Ti2N2ClBr, two-dimensional crystal; DFT (PBE) (remark: doubtful); ionization potential 6.6 eV
BaCd2S3 (space group Cmmm), at a pressure of 2 GPa; DFT (PBEsol); cell volume per atom 26 A^3/atom
ordered Ga0.5Al0.5N (space group P3m1), ordered P3m1 structure with 38% unlike-atom pairs; DFT (PBE); cell volume per atom 11 A^3/atom
Cs3Sb2I9 (space group P-3m1), +2.4% biaxial strain in the (0001) plane; DFT (PBE) (remark: without LO-TO splitting); highest phonon wavenumber at q = 0 (without LO–TO splitting) 156 1/cm; vs experiment: unstrained Cs3Sb2I9 (layered polymorph, P-3m1): highest zone-centre phonon = 166.3 cm⁻¹ (powder, 300 K, Raman spectroscopy)